Simulation summary

When bromellite (BeO) is calculated with PBEsol (partly with r2SCAN force constants) + Boltzmann transport (3- and 4-phonon and isotope scattering) (remark: not checked against measurements), the κ_lat perpendicular to c at room temperature is 367 W/m·K and the κ_ph(300 K) along c is 379 W/m·K. As measured, it has a thermal conductivity of 370 W/(m K) (300 K).

We ran HSE06 on r2SCAN geometries on an O atom (bonded to 4 Ga; 2.81 Å from the defect) at interstitial H (charge -1; as a hydroxyl; nearest metals Ga at 2.4 Å, Ga at 2.4 Å, In at 2.5 Å, In at 2.6 Å and Ga at 3.0 Å) in amorphous In-Ga oxide (In:Ga = 1:5) (remark: such values missed their lab check; a learned potential made the glass; metals trap two of the electrons, and in HSE06 such forms are almost never as stable as charge +1) and found that its oxygen-17 quadrupolar coupling C_Q is -3.37 MHz.

When a Zn atom (neighbours O at 1.89, 1.90 and 2.04 Å; nearest metal In at 2.83 Å; 1.87 Å from the defect) at an O vacancy (charge +1; the missing O was bonded to 1 In, 1 Ga and 1 Zn; nearest metals Zn at 1.9 Å, In at 2.1 Å, Ga at 2.1 Å, Ga at 3.1 Å and Zn at 3.7 Å) in low-density amorphous structure of InGaZnO4 at 4.75 grams per cubic centimetre is calculated with LAK on r2SCAN geometries (remark: not checked against measurements; a learned potential made the glass; the isotropic part lacks core polarization; this form is never the stable one in HSE06), the ⁶⁷Zn Fermi contact coupling constant is 59.7 MHz, the principal ⁶⁷Zn HFCC (smallest in magnitude) is 53.4 MHz, the principal ⁶⁷Zn HFCC (middle in magnitude) is 54.2 MHz and the largest-magnitude principal value of the ⁶⁷Zn hyperfine tensor is 71.5 MHz.

We ran HSE06 at r2SCAN's lattice on the complex formed by substitutional carbon on the oxygen site and substitutional gallium on the aluminum site in alpha-Al2O3 [R-3c, rhombohedral] (charge -2, C1 symmetry, local vibrational mode: the highest of 2) (remark: its lab check passed, but had no case like this; the structure may be metastable in r2SCAN) and found that its mode frequency (harmonic) is 1004 1/cm.

We ran ωB97X-D3(BJ) on gaseous MoF5(NCO) (name: pentafluoro(isocyanato)molybdenum) and found that its q_Hirshfeld(Mo) is 1.12 e, its charge on each fluorine atom by Hirshfeld partitioning is -0.21 e and its Hirshfeld charge on the isocyanato ligand is -0.12 e.

We ran ωB97M-V//ωB97X-D3(BJ) on the reaction InOI(g) + e⁻ → InO⁻(g) + I(g) (remark: not checked against measurements) and found that its thermodynamic threshold (T = 0 K) is -0.12 eV.

When gaseous OsBr4 (name: osmium tetrabromide) is calculated with r2SCAN-D4//ωB97X-D3(BJ) (remark: not checked against measurements), the anion VDE is 3.93 eV.

We ran r2SCAN+rVV10 on a Cl atom (in Cl2HHfO; bonded to Hf) of the adsorbed product of the step O-HfCl3* + H2O → O-HfCl2(OH)* + HCl (earlier: HfCl4 binds at O-H and loses Cl as HCl) on hydroxyl-covered monoclinic ZrO2(-111) with a bridging OH density of 4.5 × 10¹⁴ cm⁻² (surface coverage 0.75 nm⁻²) (remark: the product may have lower forms) and found that its bond length d(Cl-Hf) is 2.38 Å and its height h above the top non-H atom of the adsorbate-free slab is 2.9 Å.

We ran scalar-relativistic ωB97M-V on an isolated neutral F–Mn atom pair (lowest electronic state found, head-on collision, vs. center-of-mass energy) (remark: not checked against measurements) and found that its apsis of the collision at 1 eV is 1.338 Å, its apsis of the collision at 3 eV is 1.287 Å, its apsis of the collision at 10 eV is 1.173 Å, its apsis of the collision at 30 eV is 0.998 Å, its apsis of the collision at 100 eV is 0.755 Å and its apsis of the collision at 300 eV is 0.565 Å.

When an isolated neutral Cr–Bi atom pair (energies in the center-of-mass system, classical scattering by the repulsive branch of the lowest state identified) is calculated with scalar-relativistic LDA (remark: not checked against measurements), the elastic momentum-transfer cross section Q_m at 100 eV is 4.93 Å², the elastic momentum-transfer cross section Q_m at 300 eV is 3.06 Å², the elastic momentum-transfer cross section Q_m at 1000 eV is 1.66 Å² and the elastic momentum-transfer cross section Q_m at 3000 eV is 0.900 Å².

When a self-trapped-hole peroxide center with net charge +2 in amorphous In-Ga mixed oxide ([In]:[Ga] = 1:1) (residing within a few Å of an O atom with states at the top of the valence band, original first shell: 1 Ga at 1.85 Å, 2 In at 2.06 and 2.16 Å) is calculated with HISS (remark: a learned potential made the glass; not checked against measurements, and a related check on crystals missed; one site in one model), the trap depth E_c − E_t (2+/0) is 2.13 eV and the trap level E_t − E_v (2+/0) is 1.59 eV.

We ran r2SCAN on the complex formed by a substitutional arsenic atom and a substitutional carbon atom in Si-I (most stable configuration of each charge state) (remark: the pair may not be bound) and found that its trap level E_t − E_v (0/-) is 0.63 eV, its pressure dependence of the (0/-1) level above E_V, d(E_T − E_V)/dP is -4 meV/GPa and its pressure dependence of the (0/-1) level depth below E_C, d(E_C − E_T)/dP is -13 meV/GPa.